HfTiSi2 (space group Cmmm, no. 65), 10 GPa
functional: GGA-PBEsol
longest distance from Si to its first shell of neighbours: 2.894 Å
change in volume: -6.359 %

CsKF2 (space group R-3m, no. 166)
functional: LDA
energy of formation: -2.88 eV per atom

Sc2CaHfO6 (space group R-3, no. 148), 3 GPa
functional: r2SCAN+rVV10
hole mass (harmonic mean over directions): 3.191 m_e

Bi2MnAlO6 (space group Amm2, no. 38)
functional: CHGNet 0.3.0 (machine-learned potential)
lowest optical phonon at the zone centre (negative if imaginary): -45.92 cm⁻¹

Cs2LiSbI6 (space group Fm-3m, no. 225), 3 GPa
functional: PET-OMAD-S (machine-learned potential)
volume: 35.7 Å³ per atom

Hg3SeTe2 (space group P-3m1, no. 164), constrained to the Cd3SeTe2 lattice
functional: GGA-PBEsol
density of states within about 0.2 eV of the Fermi level: 0.512 states/eV per atom

NaMgAs (space group P4/nmm), -1.5% biaxial strain in the (001) plane
functional: optB86b-vdW
calculated smallest direct gap: 1.105 eV

Nowotny–Juza LiZnP
functional: LDA
lowest optical phonon at the zone centre (negative if imaginary): 246.5 cm⁻¹

CsCl-type LaHg, biaxially strained by +1.5% in the (001) plane
functional: r2SCAN+D4
volume: 29.6 Å³ per atom
experiment: unstrained LaHg (Pm-3m): volume 28.85 Å³/atom (diffraction)

Ir2CoNi5Si8 (space group Pm, no. 6), biaxially strained by +3% in the (001) plane
functional: GGA-PBE
longest distance from Si to its first shell of neighbours: 2.806 Å
strain normal to the (001) plane: -2.855 %

GaAlAs2 (space group P3m1)
functional: GGA-PBEsol
remark: doubtful
mean electronic relative permittivity: 11.72
long-wavelength refractive index (mean over directions): 3.424

Fe2Pt3PdNi2 (space group Pmm2, no. 25)
functional: PET-OMat-S (machine-learned potential)
remark: without LO-TO splitting
top optical phonon: 237 cm⁻¹

ZnAl (space group Cm)
functional: GGA-PBEsol
density of states within about 0.2 eV of the Fermi level: 0.308 states/eV per atom

NaLiCl2 (space group R-3m, no. 166)
functional: GGA-PBE
volume: 20.0 Å³ per atom

hexagonal BaTiS3 (space group P6_3/mmc, no. 194), under uniaxial strain of +1% in the [1-100] direction, other dimensions fixed
functional: SevenNet-0+D3(BJ) (machine-learned potential)
energy relative to the unstrained cell: 0.552 meV/atom
uniaxial stress, positive in tension: 0.776 GPa

AlB5N3Sb3 (space group C2, no. 5)
functional: PBE+D3(BJ)
density: 3.689 g/cm³
mean distance to the nearest neighbour: 1.695 Å
lattice constant a: 8.820 Å
lattice constant b: 5.060 Å
lattice constant c: 9.976 Å
β of the conventional cell: 99.06 °

CdS (space group P6_3mc, no. 186), 1.5 GPa
functional: GGA-PBE
volume: 25.3 Å³ per atom
experiment: CdS (F-43m) at ambient pressure: volume 24.81 Å³/atom (diffraction)

Mn6AuGaC2 (space group P4/mmm)
functional: SevenNet-l3i5 (machine-learned potential)
energy of formation: -0.12 eV per atom

TiTe2, freestanding sheet
functional: PET-MAD-S 1.6 (machine-learned potential)
lowest optical phonon at the zone centre (negative if imaginary): 92.26 cm⁻¹

FePt2Ni (space group Cmmm, no. 65)
functional: GGA-PBE
net moment: 0.00 μB per atom

CaLa2HfO6 (space group P21/c)
functional: MACE-MPA-0 (machine-learned potential)
shear modulus (Hill average): 60.69 GPa
Young's modulus (Hill average): 157.8 GPa
Poisson's ratio (Hill average): 0.300
longitudinal speed of sound in a polycrystal: 5.628 km/s
transverse speed of sound in a polycrystal: 3.010 km/s
elastic Debye temperature: 408.7 K

FeCoPdNi (space group Pmmm, no. 47), biaxially strained by +1.5% in the (100) plane
functional: GGA-PBEsol
remark: doubtful
mean Fermi velocity: 3.626 10⁵ m/s

Cd2PI (space group R3m, no. 160), +2% strain applied along the [1-100] axis
functional: LDA
energy relative to the unstrained cell: 2.033 meV/atom
uniaxial stress, positive in tension: 1.102 GPa

ZnPbSSe (space group R3m)
functional: GGA-PBE
mean electron mass: 0.14 electron masses

CdZnS2 (space group R3m, no. 160), biaxially strained by -1.5% in the (10-10) plane
functional: GGA-PBEsol
lattice constant c: 19.26 Å
density: 4.649 g/cm³
mean distance to the nearest neighbour: 2.357 Å
shortest distance from S to its first shell of neighbours: 2.296 Å
longest distance from S to its first shell of neighbours: 2.495 Å
strain normal to the (10-10) plane: 1.567 %

HfNbTi2O8 (space group Pmmm, no. 47), (001)-plane biaxial strain: +2%, cell clamped out of plane
functional: r²SCAN
density of states within about 0.4 eV of the Fermi level: 0.433 states/eV per atom
energy relative to the unstrained cell: 16.19 meV/atom
mean in-plane stress, positive in tension: 11.36 GPa

AlNbO4 (space group Cmmm, no. 65), biaxially strained by +1.6% in the (010) plane
functional: MACE-MPA-0 (machine-learned potential)
volume: 10.9 Å³ per atom

Pb2HfZrO6 (space group I4mm, no. 107), biaxially strained by -2% in the (110) plane
functional: GGA-PBEsol
hole mass (harmonic mean over directions): 0.509 m_e
energy relative to the unstrained cell: 11.66 meV/atom
mean in-plane stress, positive in tension: -6.630 GPa

vacancy-ordered double perovskite Cs2MoCl6
functional: LDA
bulk modulus: 21 GPa

WCoPtNi (space group Pmmm, no. 47)
functional: GGA-PBEsol
density of states within about 0.2 eV of the Fermi level: 1.317 states/eV per atom

wurtzite AlP, constrained to the GaP lattice
functional: GGA-PBE
mean distance to the nearest neighbour: 2.382 Å
mean distance from the Al site to its 4 nearest neighbours: 2.385 Å

TaNbV2O10 (space group Pm, no. 6), shear strain of +3.38% between the [010] and [100] directions
functional: GGA-PBE
mean distance to the nearest neighbour: 1.772 Å
shortest distance from V to its first shell of neighbours: 1.596 Å
longest distance from V to its first shell of neighbours: 1.758 Å